Relaxed structures from a DFT study of Mn on Mo's site in MoSe2 (P63/mmc)

They can include metastable forms and reference structures, such as a clean host or a free molecule. Learned potentials proposed many of the starting structures, and made any amorphous part.

A periodic cell (MnMo17Se36, charge +1), relaxed in DD-RSH-CAM:
54
Lattice="9.916 0 0 4.958 8.5875 0 0 0 13.0926" pbc="T T T"
Se 4.969 0.967 1.647
Se 3.309 3.819 1.631
Se 6.625 3.829 1.625
Se 4.977 6.687 1.625
Se 8.288 6.694 1.6
Se 11.585 6.683 1.644
Se 1.625 0.961 1.682
Se 8.337 0.995 1.695
Se 9.907 3.795 1.681
Mo 3.306 1.907 3.273
Mo 6.61 1.927 3.273
Mn 9.929 1.917 3.273
Mo 4.966 4.774 3.273
Mo 8.252 4.816 3.273
Mo 11.569 4.772 3.272
Mo 6.646 7.6 3.272
Mo 9.917 7.633 3.273
Mo 13.236 7.62 3.272
Se 8.337 0.994 4.85
Se 1.625 0.959 4.865
Se 4.969 0.967 4.899
Se 3.309 3.819 4.914
Se 6.626 3.829 4.921
Se 9.909 3.795 4.864
Se 4.977 6.686 4.92
Se 8.288 6.694 4.945
Se 11.585 6.683 4.9
Se 3.318 1.914 8.182
Se 6.623 1.914 8.182
Se 9.929 1.916 8.185
Se 4.969 4.778 8.186
Se 8.278 4.778 8.183
Se 11.581 4.778 8.181
Se 6.624 7.642 8.184
Se 9.93 7.641 8.184
Se 13.234 7.641 8.182
Mo 1.67 0.966 9.82
Mo 4.975 0.967 9.819
Mo 8.281 0.966 9.819
Mo 3.32 3.827 9.819
Mo 6.629 3.827 9.818
Mo 9.934 3.829 9.818
Mo 4.975 6.693 9.82
Mo 8.28 6.691 9.819
Mo 11.587 6.69 9.819
Se 3.318 1.915 11.456
Se 6.624 1.915 11.455
Se 9.929 1.916 11.453
Se 4.97 4.777 11.451
Se 8.277 4.778 11.453
Se 11.58 4.779 11.455
Se 6.624 7.642 11.455
Se 9.93 7.641 11.453
Se 13.233 7.642 11.455

A periodic cell (MnMo17Se36, charge +1), relaxed in DD-RSH-CAM:
54
Lattice="9.916 0 0 4.958 8.5875 0 0 0 13.0926" pbc="T T T"
Se 1.687 0.936 1.648
Se 4.973 0.944 1.608
Se 3.311 3.82 1.644
Se 6.621 3.826 1.64
Se 9.919 3.862 1.643
Se 4.97 6.683 1.64
Se 8.294 6.699 1.6
Se 11.566 6.7 1.606
Se 8.266 0.954 1.651
Mo 3.364 1.896 3.273
Mo 6.571 1.908 3.273
Mn 9.93 1.919 3.273
Mo 4.964 4.772 3.273
Mo 8.251 4.837 3.272
Mo 11.588 4.83 3.272
Mo 6.66 7.587 3.273
Mo 9.928 7.64 3.273
Mo 13.201 7.595 3.272
Se 1.687 0.936 4.9
Se 4.974 0.943 4.937
Se 8.267 0.953 4.895
Se 3.311 3.821 4.901
Se 6.622 3.825 4.905
Se 9.919 3.861 4.899
Se 4.971 6.681 4.906
Se 8.295 6.697 4.945
Se 11.567 6.699 4.939
Se 3.317 1.915 8.183
Se 6.624 1.915 8.183
Se 9.929 1.915 8.184
Se 4.971 4.778 8.184
Se 8.277 4.777 8.183
Se 11.581 4.777 8.183
Se 6.623 7.641 8.183
Se 9.929 7.641 8.186
Se 13.235 7.642 8.183
Mo 1.669 0.966 9.819
Mo 4.976 0.967 9.819
Mo 8.281 0.966 9.819
Mo 3.322 3.828 9.819
Mo 6.628 3.828 9.819
Mo 9.933 3.828 9.818
Mo 4.975 6.691 9.819
Mo 8.28 6.69 9.819
Mo 11.587 6.691 9.819
Se 3.317 1.916 11.455
Se 6.625 1.916 11.455
Se 9.929 1.916 11.453
Se 4.971 4.778 11.454
Se 8.277 4.778 11.454
Se 11.581 4.778 11.454
Se 6.623 7.642 11.455
Se 9.93 7.641 11.452
Se 13.234 7.642 11.455

A periodic cell (MnMo17Se36, net moment 1 μB), relaxed in DD-RSH-CAM:
54
Lattice="9.916 0 0 4.958 8.5875 0 0 0 13.0926" pbc="T T T"
Se 4.972 0.944 1.605
Se 6.632 3.815 1.649
Se 9.923 3.904 1.642
Se 4.969 6.654 1.63
Se 8.287 6.712 1.592
Se 11.563 6.712 1.595
Se 1.672 0.929 1.662
Se 8.296 0.95 1.681
Se 3.297 3.808 1.655
Mo 3.366 1.876 3.273
Mo 6.571 1.896 3.273
Mn 9.961 1.989 3.273
Mo 4.965 4.762 3.273
Mo 8.252 4.87 3.273
Mo 11.577 4.861 3.273
Mo 6.634 7.542 3.272
Mo 9.923 7.648 3.273
Mo 13.219 7.556 3.271
Se 1.673 0.928 4.886
Se 4.972 0.943 4.941
Se 8.296 0.949 4.864
Se 3.298 3.808 4.89
Se 6.632 3.815 4.896
Se 9.924 3.907 4.903
Se 4.969 6.654 4.914
Se 11.566 6.714 4.949
Se 8.286 6.712 4.953
Se 3.317 1.914 8.181
Se 6.624 1.914 8.181
Se 9.929 1.915 8.182
Se 4.97 4.774 8.182
Se 8.275 4.777 8.183
Se 11.581 4.777 8.182
Se 6.622 7.64 8.183
Se 9.929 7.642 8.184
Se 13.235 7.641 8.182
Mo 1.668 0.965 9.819
Mo 4.974 0.966 9.819
Mo 8.281 0.965 9.819
Mo 3.321 3.825 9.819
Mo 6.626 3.825 9.819
Mo 9.932 3.827 9.819
Mo 4.974 6.687 9.819
Mo 8.279 6.69 9.819
Mo 11.586 6.689 9.819
Se 3.317 1.914 11.457
Se 6.625 1.914 11.457
Se 9.929 1.915 11.456
Se 4.97 4.774 11.456
Se 8.275 4.777 11.455
Se 11.582 4.777 11.455
Se 6.622 7.64 11.455
Se 9.93 7.641 11.453
Se 13.235 7.64 11.456

A periodic cell (MnMo17Se36, charge -1, net moment 2 μB), relaxed in DD-RSH-CAM with forces of up to 0.16 eV/Å left:
54
Lattice="9.916 0 0 4.958 8.5875 0 0 0 13.0926" pbc="T T T"
Se 4.982 0.941 1.592
Se 6.599 3.828 1.639
Se 4.96 6.662 1.634
Se 8.29 6.694 1.611
Se 11.563 6.708 1.591
Se 1.682 0.914 1.657
Se 8.283 0.965 1.672
Se 3.274 3.802 1.657
Se 9.896 3.866 1.655
Mo 3.369 1.855 3.269
Mo 6.541 1.929 3.272
Mn 9.971 1.946 3.27
Mo 4.944 4.764 3.269
Mo 8.215 4.835 3.272
Mo 11.551 4.857 3.27
Mo 6.639 7.558 3.267
Mo 9.937 7.647 3.27
Mo 13.205 7.56 3.267
Se 1.68 0.915 4.881
Se 4.978 0.939 4.949
Se 8.283 0.964 4.868
Se 3.274 3.802 4.882
Se 6.598 3.829 4.903
Se 9.896 3.869 4.885
Se 4.96 6.663 4.902
Se 8.288 6.698 4.928
Se 11.566 6.71 4.947
Se 3.304 1.908 8.177
Se 6.612 1.908 8.177
Se 9.916 1.909 8.177
Se 4.955 4.769 8.177
Se 8.262 4.77 8.178
Se 11.567 4.77 8.177
Se 6.609 7.633 8.179
Se 9.917 7.635 8.18
Se 13.222 7.635 8.177
Mo 1.655 0.957 9.816
Mo 4.962 0.959 9.816
Mo 8.268 0.958 9.816
Mo 3.307 3.819 9.816
Mo 6.612 3.819 9.816
Mo 9.918 3.82 9.816
Mo 4.96 6.681 9.816
Mo 8.266 6.682 9.816
Mo 11.573 6.683 9.816
Se 3.304 1.907 11.455
Se 6.612 1.908 11.456
Se 9.916 1.908 11.455
Se 4.955 4.769 11.456
Se 8.262 4.77 11.454
Se 11.568 4.77 11.455
Se 6.609 7.633 11.454
Se 9.917 7.634 11.452
Se 13.222 7.635 11.455

A periodic cell (MnMo17Se36, charge -1, net moment 2 μB), relaxed in DD-RSH-CAM with forces of up to 0.11 eV/Å left:
54
Lattice="9.916 0 0 4.958 8.5875 0 0 0 13.0926" pbc="T T T"
Se 1.712 0.896 1.612
Se 4.968 0.94 1.604
Se 6.621 3.814 1.649
Se 9.907 3.938 1.601
Se 4.959 6.66 1.635
Se 8.274 6.703 1.604
Se 11.554 6.711 1.594
Se 8.273 0.943 1.669
Se 3.266 3.798 1.661
Mo 3.35 1.852 3.269
Mo 6.567 1.89 3.271
Mn 9.936 1.938 3.27
Mo 4.947 4.754 3.27
Mo 8.25 4.855 3.271
Mo 11.539 4.859 3.269
Mo 6.637 7.553 3.27
Mo 9.918 7.644 3.269
Mo 13.195 7.566 3.268
Se 1.711 0.896 4.924
Se 4.967 0.938 4.936
Se 8.272 0.942 4.872
Se 3.266 3.797 4.877
Se 6.621 3.815 4.891
Se 9.908 3.939 4.94
Se 4.958 6.661 4.903
Se 8.275 6.702 4.936
Se 11.557 6.712 4.943
Se 3.305 1.908 8.177
Se 6.612 1.908 8.178
Se 9.917 1.91 8.178
Se 4.956 4.769 8.177
Se 8.262 4.771 8.178
Se 11.568 4.771 8.176
Se 6.609 7.632 8.179
Se 9.915 7.635 8.18
Se 13.223 7.635 8.178
Mo 1.657 0.957 9.816
Mo 4.962 0.959 9.816
Mo 8.269 0.959 9.816
Mo 3.308 3.819 9.816
Mo 6.613 3.82 9.816
Mo 9.92 3.822 9.816
Mo 4.961 6.681 9.816
Mo 8.266 6.682 9.816
Mo 11.574 6.682 9.815
Se 3.305 1.907 11.456
Se 6.613 1.908 11.455
Se 9.917 1.909 11.454
Se 4.957 4.768 11.455
Se 8.262 4.77 11.454
Se 11.569 4.771 11.455
Se 6.609 7.632 11.454
Se 9.917 7.633 11.453
Se 13.223 7.633 11.454

A periodic cell (MnMo17Se36, charge -3), relaxed in DD-RSH-CAM with forces of up to 0.14 eV/Å left:
54
Lattice="9.916 0 0 4.958 8.5875 0 0 0 13.0926" pbc="T T T"
Se 4.976 0.944 1.58
Se 6.629 3.827 1.645
Se 4.979 6.676 1.641
Se 8.289 6.7 1.629
Se 11.572 6.707 1.596
Se 1.637 0.974 1.69
Se 8.295 0.968 1.698
Se 3.303 3.81 1.656
Se 9.934 3.821 1.681
Mo 3.405 1.875 3.272
Mo 6.525 1.907 3.271
Mn 9.911 1.938 3.273
Mo 4.969 4.774 3.272
Mo 8.257 4.825 3.272
Mo 11.591 4.86 3.272
Mo 6.641 7.589 3.271
Mo 13.202 7.557 3.274
Mo 9.937 7.657 3.272
Se 8.296 0.966 4.847
Se 1.642 0.973 4.853
Se 3.302 3.813 4.888
Se 6.629 3.828 4.895
Se 9.932 3.817 4.864
Se 4.98 6.677 4.906
Se 8.289 6.7 4.914
Se 11.573 6.707 4.949
Se 4.975 0.942 4.964
Se 3.318 1.916 8.177
Se 6.626 1.912 8.175
Se 9.929 1.918 8.174
Se 4.973 4.778 8.174
Se 8.277 4.776 8.18
Se 11.582 4.777 8.177
Se 6.621 7.641 8.176
Se 9.931 7.643 8.177
Se 13.235 7.643 8.173
Mo 1.666 0.964 9.816
Mo 4.977 0.966 9.821
Mo 8.283 0.966 9.819
Mo 3.324 3.829 9.819
Mo 6.625 3.822 9.819
Mo 9.934 3.826 9.822
Mo 4.972 6.69 9.819
Mo 8.279 6.692 9.819
Mo 11.587 6.69 9.819
Se 3.315 1.915 11.462
Se 6.628 1.913 11.467
Se 9.931 1.914 11.465
Se 4.973 4.778 11.465
Se 8.274 4.778 11.46
Se 11.584 4.778 11.462
Se 6.621 7.644 11.461
Se 9.932 7.641 11.462
Se 13.234 7.643 11.463

A periodic cell (MnMo17Se36, charge -3, net moment 4 μB), relaxed in DD-RSH-CAM:
54
Lattice="9.916 0 0 4.958 8.5875 0 0 0 13.0926" pbc="T T T"
Se 1.713 0.926 1.627
Se 4.989 0.939 1.576
Se 9.907 3.9 1.624
Se 4.98 6.674 1.649
Se 8.29 6.714 1.615
Se 11.563 6.707 1.589
Se 8.258 0.938 1.654
Se 3.286 3.806 1.667
Se 6.63 3.825 1.653
Mo 3.406 1.859 3.271
Mo 6.542 1.889 3.274
Mn 9.885 1.9 3.274
Mo 4.964 4.768 3.273
Mo 8.261 4.865 3.27
Mo 11.566 4.866 3.275
Mo 6.667 7.593 3.273
Mo 13.188 7.562 3.269
Mo 9.935 7.654 3.272
Se 1.713 0.923 4.913
Se 8.258 0.941 4.891
Se 3.287 3.806 4.879
Se 6.633 3.826 4.888
Se 9.912 3.899 4.926
Se 4.978 6.675 4.898
Se 8.291 6.711 4.929
Se 4.986 0.937 4.969
Se 11.568 6.714 4.953
Se 3.317 1.916 8.175
Se 6.627 1.917 8.177
Se 9.931 1.92 8.177
Se 4.971 4.779 8.174
Se 8.278 4.779 8.175
Se 11.581 4.777 8.175
Se 6.623 7.639 8.175
Se 9.929 7.643 8.179
Se 13.237 7.643 8.176
Mo 1.673 0.963 9.817
Mo 4.974 0.97 9.819
Mo 8.283 0.965 9.819
Mo 3.323 3.827 9.819
Mo 6.627 3.828 9.819
Mo 9.932 3.833 9.821
Mo 4.974 6.689 9.82
Mo 8.278 6.689 9.819
Mo 11.589 6.688 9.818
Se 3.317 1.915 11.464
Se 6.628 1.917 11.462
Se 9.933 1.917 11.46
Se 4.972 4.777 11.465
Se 8.275 4.779 11.464
Se 11.582 4.778 11.463
Se 6.625 7.643 11.463
Se 9.931 7.641 11.459
Se 13.236 7.643 11.462

A periodic cell (MnMo17Se36, charge -1, net moment 4 μB), relaxed in DD-RSH-CAM with forces of up to 0.20 eV/Å left:
54
Lattice="9.916 0 0 4.958 8.5875 0 0 0 13.0926" pbc="T T T"
Se 1.717 0.908 1.618
Se 4.944 0.927 1.573
Se 9.89 3.919 1.623
Se 4.967 6.659 1.625
Se 8.271 6.734 1.596
Se 11.564 6.695 1.619
Se 8.211 0.939 1.655
Se 3.293 3.811 1.653
Se 6.654 3.805 1.673
Mn 9.972 1.838 3.268
Mo 3.358 1.863 3.268
Mo 6.503 1.851 3.271
Mo 4.962 4.765 3.27
Mo 11.569 4.82 3.272
Mo 8.287 4.923 3.27
Mo 6.626 7.58 3.27
Mo 13.218 7.569 3.268
Mo 9.908 7.659 3.27
Se 1.716 0.905 4.921
Se 8.211 0.94 4.882
Se 3.294 3.81 4.887
Se 6.655 3.805 4.868
Se 9.892 3.921 4.921
Se 4.967 6.659 4.914
Se 8.271 6.734 4.943
Se 11.566 6.697 4.92
Se 4.94 0.926 4.967
Se 3.304 1.911 8.179
Se 6.611 1.91 8.178
Se 9.915 1.912 8.176
Se 4.957 4.771 8.176
Se 8.263 4.773 8.176
Se 11.567 4.772 8.175
Se 6.608 7.634 8.179
Se 9.916 7.636 8.18
Se 13.222 7.636 8.178
Mo 1.654 0.961 9.816
Mo 4.961 0.96 9.816
Mo 8.267 0.96 9.816
Mo 3.307 3.823 9.816
Mo 6.614 3.822 9.816
Mo 9.919 3.824 9.816
Mo 4.96 6.682 9.816
Mo 8.265 6.683 9.816
Mo 11.573 6.682 9.816
Se 3.303 1.91 11.454
Se 6.611 1.91 11.454
Se 9.915 1.912 11.455
Se 4.958 4.771 11.456
Se 8.262 4.772 11.456
Se 11.568 4.772 11.456
Se 6.609 7.635 11.452
Se 9.917 7.633 11.452
Se 13.221 7.635 11.454

A periodic cell (MnMo17Se36, charge -1, net moment 2 μB), relaxed in DD-RSH-CAM with forces of up to 0.19 eV/Å left:
54
Lattice="9.916 0 0 4.958 8.5875 0 0 0 13.0926" pbc="T T T"
Se 1.712 0.902 1.619
Se 4.971 0.936 1.599
Se 6.621 3.814 1.649
Se 9.909 3.943 1.601
Se 4.956 6.66 1.636
Se 8.272 6.703 1.603
Se 11.558 6.711 1.597
Se 8.265 0.943 1.662
Se 3.267 3.8 1.661
Mo 3.36 1.852 3.269
Mo 6.565 1.891 3.271
Mn 9.944 1.888 3.269
Mo 4.948 4.756 3.27
Mo 8.245 4.853 3.271
Mo 11.539 4.862 3.269
Mo 6.636 7.552 3.27
Mo 9.917 7.644 3.27
Mo 13.198 7.569 3.268
Se 1.71 0.902 4.917
Se 4.969 0.935 4.941
Se 8.264 0.943 4.88
Se 3.266 3.799 4.878
Se 6.62 3.815 4.892
Se 9.91 3.943 4.94
Se 4.955 6.66 4.903
Se 8.273 6.702 4.937
Se 11.561 6.711 4.941
Se 3.304 1.909 8.177
Se 6.611 1.909 8.179
Se 9.917 1.911 8.177
Se 4.956 4.77 8.177
Se 8.262 4.772 8.177
Se 11.568 4.771 8.176
Se 6.608 7.634 8.178
Se 9.916 7.635 8.18
Se 13.223 7.635 8.178
Mo 1.656 0.959 9.816
Mo 4.962 0.96 9.816
Mo 8.269 0.96 9.816
Mo 3.308 3.82 9.816
Mo 6.613 3.821 9.816
Mo 9.919 3.823 9.816
Mo 4.962 6.681 9.816
Mo 8.265 6.683 9.816
Mo 11.574 6.682 9.815
Se 3.304 1.909 11.456
Se 6.612 1.908 11.454
Se 9.917 1.911 11.455
Se 4.957 4.769 11.455
Se 8.262 4.771 11.454
Se 11.569 4.771 11.455
Se 6.609 7.634 11.454
Se 9.917 7.633 11.452
Se 13.222 7.634 11.453

A periodic cell (MnMo17Se36, net moment 3 μB), relaxed in DD-RSH-CAM with forces of up to 0.10 eV/Å left:
54
Lattice="9.916 0 0 4.958 8.5875 0 0 0 13.0926" pbc="T T T"
Se 4.974 0.94 1.599
Se 6.619 3.821 1.645
Se 4.966 6.681 1.641
Se 8.305 6.704 1.572
Se 11.56 6.702 1.598
Se 1.706 0.908 1.654
Se 8.279 0.962 1.692
Se 3.296 3.812 1.655
Se 9.904 3.889 1.653
Mo 3.376 1.871 3.272
Mo 6.548 1.915 3.274
Mn 10.017 1.969 3.273
Mo 4.964 4.772 3.273
Mo 8.22 4.89 3.274
Mo 11.571 4.853 3.273
Mo 6.688 7.533 3.271
Mo 9.925 7.64 3.273
Mo 13.199 7.57 3.271
Se 1.705 0.908 4.891
Se 4.972 0.938 4.947
Se 8.28 0.961 4.853
Se 3.296 3.812 4.889
Se 6.619 3.821 4.902
Se 9.905 3.89 4.892
Se 4.965 6.68 4.902
Se 11.562 6.702 4.946
Se 8.304 6.705 4.973
Se 3.316 1.915 8.181
Se 6.624 1.915 8.181
Se 9.928 1.915 8.182
Se 4.968 4.776 8.181
Se 8.274 4.776 8.183
Se 11.58 4.777 8.181
Se 6.621 7.64 8.184
Se 9.93 7.643 8.185
Se 13.233 7.641 8.181
Mo 1.667 0.965 9.819
Mo 4.974 0.967 9.819
Mo 8.28 0.965 9.819
Mo 3.319 3.826 9.819
Mo 6.625 3.826 9.819
Mo 9.931 3.826 9.819
Mo 4.972 6.689 9.818
Mo 8.278 6.69 9.819
Mo 11.586 6.689 9.819
Se 3.316 1.915 11.457
Se 6.624 1.915 11.457
Se 9.928 1.915 11.456
Se 4.968 4.777 11.456
Se 8.274 4.776 11.454
Se 11.58 4.777 11.456
Se 6.621 7.64 11.454
Se 9.93 7.641 11.453
Se 13.234 7.641 11.456

A periodic cell (MnMo17Se36, charge -2, net moment 3 μB), relaxed in HSE06 with forces of up to 0.12 eV/Å left:
54
Lattice="9.916 0 0 4.958 8.5875 0 0 0 13.0926" pbc="T T T"
Se 1.743 0.899 1.593
Se 4.972 0.939 1.603
Se 8.24 0.951 1.644
Se 6.606 3.818 1.644
Se 9.902 3.905 1.603
Se 4.955 6.691 1.648
Se 8.279 6.683 1.61
Se 11.563 6.694 1.617
Se 3.27 3.799 1.663
Mo 3.36 1.844 3.269
Mo 6.547 1.899 3.269
Mn 9.986 1.931 3.271
Mo 4.944 4.77 3.269
Mo 8.229 4.831 3.271
Mo 11.535 4.834 3.271
Mo 6.664 7.59 3.268
Mo 9.919 7.636 3.269
Mo 13.183 7.61 3.268
Se 1.739 0.899 4.935
Se 4.975 0.938 4.936
Se 8.237 0.951 4.906
Se 3.271 3.798 4.878
Se 6.606 3.817 4.894
Se 9.903 3.91 4.942
Se 4.955 6.693 4.89
Se 8.279 6.684 4.929
Se 11.565 6.698 4.921
Se 3.305 1.908 8.175
Se 6.612 1.907 8.174
Se 9.916 1.909 8.177
Se 4.956 4.772 8.179
Se 8.262 4.771 8.176
Se 11.567 4.771 8.174
Se 6.609 7.634 8.176
Se 9.915 7.635 8.179
Se 13.22 7.638 8.173
Mo 1.658 0.955 9.816
Mo 4.961 0.961 9.817
Mo 8.264 0.957 9.816
Mo 3.305 3.818 9.816
Mo 6.614 3.817 9.816
Mo 9.918 3.824 9.816
Mo 4.959 6.685 9.816
Mo 8.263 6.681 9.816
Mo 11.574 6.681 9.815
Se 3.303 1.907 11.459
Se 6.613 1.906 11.459
Se 9.916 1.909 11.455
Se 4.956 4.77 11.454
Se 8.262 4.77 11.456
Se 11.568 4.771 11.457
Se 6.61 7.634 11.457
Se 9.917 7.631 11.453
Se 13.22 7.636 11.458

A periodic cell (MnMo17Se36, charge -3, net moment 4 μB), relaxed in HSE06 with forces of up to 0.10 eV/Å left:
54
Lattice="9.916 0 0 4.958 8.5875 0 0 0 13.0926" pbc="T T T"
Se 1.76 0.89 1.591
Se 4.976 0.938 1.604
Se 8.221 0.945 1.633
Se 6.601 3.823 1.644
Se 9.899 3.908 1.606
Se 4.954 6.699 1.65
Se 8.282 6.679 1.61
Se 11.563 6.693 1.617
Se 3.27 3.799 1.664
Mo 3.367 1.841 3.271
Mo 6.543 1.905 3.269
Mn 9.995 1.916 3.268
Mo 4.943 4.774 3.269
Mo 8.223 4.83 3.271
Mo 11.534 4.836 3.272
Mo 6.675 7.593 3.268
Mo 9.922 7.634 3.27
Mo 13.174 7.615 3.268
Se 1.757 0.89 4.943
Se 4.979 0.937 4.937
Se 8.225 0.947 4.906
Se 3.272 3.799 4.878
Se 6.6 3.822 4.895
Se 9.899 3.913 4.94
Se 4.954 6.701 4.887
Se 8.281 6.681 4.929
Se 11.565 6.696 4.923
Se 11.567 4.724 8.137
Se 3.305 1.91 8.177
Se 6.606 1.928 8.18
Se 9.943 1.913 8.156
Se 4.944 4.779 8.182
Se 8.271 4.771 8.186
Se 6.604 7.629 8.183
Se 9.927 7.64 8.193
Se 13.184 7.655 8.213
Mo 1.661 0.959 9.816
Mo 4.955 0.992 9.817
Mo 8.306 1.041 9.816
Mo 3.288 3.815 9.816
Mo 6.611 3.835 9.816
Mo 9.942 3.805 9.816
Mo 11.55 6.562 9.815
Mo 4.953 6.684 9.816
Mo 8.264 6.679 9.815
Se 4.946 4.778 11.45
Se 8.271 4.771 11.445
Se 6.605 7.628 11.45
Se 9.928 7.636 11.438
Se 13.184 7.654 11.419
Se 3.304 1.909 11.456
Se 6.608 1.928 11.453
Se 9.943 1.913 11.476
Se 11.568 4.725 11.494

A periodic cell (MnMo17Se36, charge -2, net moment 3 μB), relaxed in DD-RSH-CAM with forces of up to 0.24 eV/Å left:
54
Lattice="9.916 0 0 4.958 8.5875 0 0 0 13.0926" pbc="T T T"
Se 1.76 0.893 1.588
Se 4.973 0.939 1.596
Se 8.201 0.934 1.615
Se 6.61 3.82 1.644
Se 9.907 3.919 1.597
Se 8.286 6.682 1.605
Se 11.562 6.697 1.613
Se 3.273 3.802 1.668
Se 4.957 6.696 1.652
Mo 3.378 1.834 3.271
Mo 6.536 1.897 3.268
Mn 9.947 1.898 3.269
Mo 4.951 4.771 3.269
Mo 8.23 4.841 3.271
Mo 11.538 4.849 3.271
Mo 6.679 7.589 3.268
Mo 9.922 7.637 3.27
Mo 13.169 7.608 3.269
Se 1.758 0.893 4.944
Se 4.977 0.938 4.944
Se 8.204 0.935 4.926
Se 3.274 3.803 4.872
Se 6.61 3.819 4.894
Se 9.906 3.923 4.947
Se 4.957 6.697 4.886
Se 8.285 6.683 4.934
Se 11.563 6.697 4.926
Se 3.305 1.909 8.175
Se 6.612 1.908 8.174
Se 9.917 1.909 8.176
Se 4.956 4.772 8.177
Se 8.264 4.77 8.175
Se 11.567 4.771 8.174
Se 6.609 7.634 8.176
Se 9.915 7.636 8.179
Se 13.221 7.638 8.172
Mo 1.658 0.956 9.816
Mo 4.962 0.961 9.818
Mo 8.266 0.958 9.816
Mo 3.307 3.82 9.816
Mo 6.614 3.82 9.816
Mo 9.92 3.823 9.816
Mo 4.96 6.684 9.816
Mo 8.264 6.681 9.816
Mo 11.575 6.683 9.815
Se 3.304 1.908 11.459
Se 6.613 1.908 11.46
Se 9.917 1.909 11.457
Se 4.957 4.771 11.456
Se 8.263 4.769 11.456
Se 11.569 4.771 11.457
Se 6.61 7.633 11.458
Se 9.917 7.632 11.453
Se 13.221 7.636 11.458

A periodic cell (MnMo17Se36, charge -3, net moment 4 μB), relaxed in DD-RSH-CAM with forces of up to 0.23 eV/Å left:
54
Lattice="9.916 0 0 4.958 8.5875 0 0 0 13.0926" pbc="T T T"
Se 1.759 0.887 1.59
Se 4.972 0.935 1.592
Se 8.195 0.93 1.617
Se 6.609 3.824 1.646
Se 9.91 3.916 1.603
Se 4.957 6.697 1.649
Se 8.291 6.681 1.603
Se 11.559 6.7 1.601
Se 3.275 3.801 1.666
Mo 3.38 1.841 3.272
Mo 6.528 1.9 3.27
Mn 9.948 1.899 3.269
Mo 4.949 4.774 3.269
Mo 8.235 4.84 3.272
Mo 11.546 4.86 3.272
Mo 6.683 7.582 3.266
Mo 9.924 7.635 3.27
Mo 13.163 7.602 3.268
Se 1.757 0.889 4.944
Se 8.2 0.932 4.92
Se 3.276 3.802 4.877
Se 6.608 3.825 4.894
Se 9.908 3.926 4.947
Se 4.957 6.699 4.886
Se 8.287 6.685 4.936
Se 11.562 6.702 4.938
Se 4.975 0.933 4.95
Se 11.567 4.723 8.135
Se 3.304 1.911 8.176
Se 6.606 1.928 8.179
Se 9.945 1.914 8.154
Se 4.945 4.779 8.181
Se 8.272 4.771 8.185
Se 6.605 7.629 8.182
Se 9.928 7.64 8.191
Se 13.186 7.655 8.212
Mo 1.661 0.96 9.816
Mo 4.952 0.992 9.817
Mo 8.311 1.042 9.816
Mo 3.288 3.816 9.816
Mo 6.612 3.835 9.815
Mo 9.943 3.806 9.816
Mo 11.551 6.56 9.815
Mo 4.955 6.684 9.816
Mo 8.265 6.681 9.815
Se 8.271 4.772 11.445
Se 9.929 7.636 11.439
Se 13.186 7.654 11.42
Se 3.303 1.91 11.457
Se 6.607 1.928 11.453
Se 9.945 1.913 11.478
Se 11.569 4.724 11.496
Se 4.947 4.778 11.45
Se 6.606 7.628 11.451
